Calculated properties

| Crystal | Space group | Case | Theory | Remark | Result | expt. |
|---|---|---|---|---|---|---|
| MgBaTe2O7 | Ama2 | - | r²SCAN | - | lattice constant a 5.572 angstrom; unit-cell parameter b 15.26 angstrom; cell parameter along the c axis 7.308 angstrom; mass density 5.654 g/cm^3; average nearest-neighbor distance ⟨dNN⟩ 1.989 angstrom | a = 5.558, b = 15.215, c = 7.307 Å (296 K, diffraction, on the paper's own axes) |
| MgCd3Zn4O8 | Pm | - | GGA-PBEsol | - | lattice constant a 5.822 angstrom; unit-cell parameter b 3.348 angstrom; cell parameter along the c axis 10.99 angstrom; mass density 5.821 g/cm^3; average nearest-neighbor distance ⟨dNN⟩ 2.015 angstrom; interaxial angle β in the conventional cell 90.05 ° | - |
| CrCa2O4 | I4/mmm | (001) in-plane biaxial strain of +1.5% | GGA-PBEsol | - | net magnetic moment μ 0.28 μB/atom | - |
| silver | - | - | GGA-PBEsol | - | volume 16.6 Å³/atom | volume 17.05 Å³/atom (293 K, diffraction) |
| Al2CS | R3m | - | GGA-PBE | - | formation energy per atom -0.47 eV/atom | - |
| PdFe3Li3O8 | R-3m | - | PET-OMat-S (machine-learned potential) | - | volume 10.2 Å³/atom | - |
| tetragonal STO | - | -1.5% uniaxial strain parallel to [001] | GGA-PBEsol | - | calculated lowest direct band-gap energy E_dir 1.871 eV | unstrained SrTiO3 (I4/mcm): band gap 3.2 eV (single crystal, 4.2 K, spectroscopic ellipsometry) |
| Hf3CeSi4 | Pm | -1% uniaxial strain parallel to [100] | SevenNet-l3i5 (machine-learned potential) | - | volume 18.4 Å³/atom | - |
| Al3PAs2 | Imm2 | +2% uniaxial strain along [010] | GGA-PBEsol | - | harmonic average of the effective mass of holes over crystal directions 0.266 m_e; total energy per atom referenced to zero strain 2.932 meV atom⁻¹; uniaxial normal stress (compression negative) 2.120 GPa | - |
| ordered Mg0.375Zn0.625O | Imm2 | (010) in-plane biaxial strain of +1.5% | DFT-LDA | - | harmonic average of the effective mass of holes over crystal directions 0.774 m_e | - |
| ordered In0.75Al0.25Se | I-42m | - | DFT-LDA | - | formation energy per atom -0.54 eV/atom | - |
| Al2Ru | Fddd | - | PET-MAD-S 1.6 (machine-learned potential) | - | volume 13.8 Å³/atom | - |
| Cu2S | F-43m | - | GGA-PBE | - | mass density 5.904 g/cm^3; average nearest-neighbor distance ⟨dNN⟩ 2.441 angstrom; lattice constant a 5.636 angstrom; mean bond length between the S site and its 4 nearest neighbours 2.441 angstrom | Cu2S (rhombic, P21/c): density 5.6 g/cm³ (288 to 298 K) |
| Hf3WS4Te4 | P3m1 | - | rVV10 | - | formation energy per atom -0.74 eV/atom | - |
| TiSnSi2O8 | Pmmm | - | rigid-ion Morse (force field) | - | Hill-averaged shear modulus GH 118.5 GPa; aggregate Young's modulus Y (VRH) 309.0 GPa | - |
| Y2PdO4 | I4/mmm | - | DFT-LDA | doubtful: it includes the strain energy of another functional's geometry | formation energy per atom -3.10 eV/atom | - |
| SnCSiO6 | P2 | - | GGA-PBE | - | effective mass of electrons 0.66 m_e | - |
| HfGe2NbO8 | C222 | +2.4% uniaxial strain parallel to [010] | GGA-PBE | - | volume 13.0 Å³/atom | - |
| antifluorite sodium oxide | - | (110) in-plane biaxial strain of +2.4% | HSE06@PBE | - | calculated lowest direct band-gap energy E_dir 3.320 eV | - |
| NiCo2RuSi8 | Cmmm | (001) in-plane biaxial strain of +2% | LDA (VWN) | - | calculated bandgap 0.00 eV | - |
| InAl5N2As4 | Pmm2 | - | SevenNet-l3i5 (machine-learned potential) | doubtful: it relaxed to a cell whose proportions differ from the given one's by over 8% | volume 19.0 Å³/atom | - |
| SnSi4CGe4 | R3m | - | LAK | - | calculated bandgap 0.00 eV | - |
| Ga8ScCa | C2/m | - | GGA-PBEsol | - | lattice constant a 11.43 angstrom; unit-cell parameter b 4.529 angstrom; cell parameter along the c axis 7.921 angstrom; mass density 5.578 g/cm^3; average nearest-neighbor distance ⟨dNN⟩ 2.614 angstrom; interaxial angle β in the conventional cell 111.0 ° | - |
| strontium hafnate | Imma | - | GGA-PBEsol | - | longest Sr bond length in the first coordination shell 2.615 angstrom | - |